Computed values

rhombohedral ordered AlAs0.5Sb0.5 (R3m) by PET-OMat-S (machine-learned potential) → cell volume per atom 26.8 Å³ per atom
CdZnSSe (P3m1) by PBE → cell volume per atom 24.8 Å³ per atom
Ni, slab model of the (0001) surface, about 10 Å thick, with Cu for the outermost Ni by r²SCAN → DOS near E_F (about ±0.2 eV) 0.926 states/eV per atom, electron spin polarization in an energy window around E_F -65.55 %, maximum local spin moment 0.721 Bohr magnetons
orthorhombic CsO (Immm), (010) surface plane, 12.7 Å film by r²SCAN → surface energy 0.21 J/m2
SnPd2Li, slab model of the (110) surface, about 9 Å thick by AM05 (remark: doubtful) → DOS near E_F (about ±0.2 eV) 0.337 states/eV per atom
AuCuSn2 (P-3m1) by PET-MAD-S 1.6 (machine-learned potential) → G_Hill 27.68 GPa, E_Hill 74.69 GPa, elastic stiffness constant C11 111.2 GPa, elastic stiffness constant C12 71.55 GPa, elastic stiffness constant C13 56.21 GPa, elastic stiffness constant C33 154.4 GPa
monoclinic NbTaY6O14 (C2/m) by PBE → formation energy -3.40 eV/atom
monoclinic GaAlCdSe4 (C2) by PET-OMat-S+D3(BJ) (machine-learned potential) → mixing enthalpy with respect to I-4 CdGa2Se4 and I-4 CdAl2Se4 -0.126 meV/atom
tetragonal Zn3STe2 (I-4m2) by Stillinger-Weber (force field) → G_Hill 29.20 GPa, E_Hill 77.73 GPa, elastic stiffness constant C11 134.0 GPa, elastic stiffness constant C12 51.34 GPa, elastic stiffness constant C13 58.50 GPa, elastic stiffness constant C33 92.90 GPa
tetragonal ZnIr2B2 (I4/mmm) by PBEsol → lattice parameter a 2.955 Å, length of lattice vector c 12.62 Å; vs observed: a = 2.963, c = 12.621 Å (diffraction)
SnSi3 (Fmm2), (010) surface, 4.8 Å film, hydrogen-capped by PBEsol → slab thickness between the outermost non-H nuclei 3.502 Å, shortest distance between non-H atoms 2.361 Å
rhombohedral TaSiC2 (R3m) by PBE (remark: without LO-TO splitting) → highest optical phonon frequency at Γ 705 cm⁻¹
orthorhombic AlB2N3 (Imm2), O_N (4-fold site), 1 in 15 by PBE → substitution energy E_sub 0.06 eV
trigonal Zr4VTa3C4N4 (P3m1) by r²SCAN (remark: doubtful: it includes the strain energy of another functional's geometry) → formation energy -0.82 eV/atom
orthorhombic ordered Si0.5Ge0.5 (Pmma), (100) surface plane, 9.8 Å film, hydrogen-capped by HSEsol → calculated bandgap 1.65 eV; vs observed: Si0.5Ge0.5 (alloy, amorphous): optical gap 1.43 eV (film, hydrogenated a-Si,Ge:H, about 50 at.% Ge, magnetron sputtered, Tauc plot)
tetragonal NbTiO4 (I-4m2), (100) surface plane, 5.9 Å film by PET-OMat-S (machine-learned potential) → surface energy 0.60 J/m2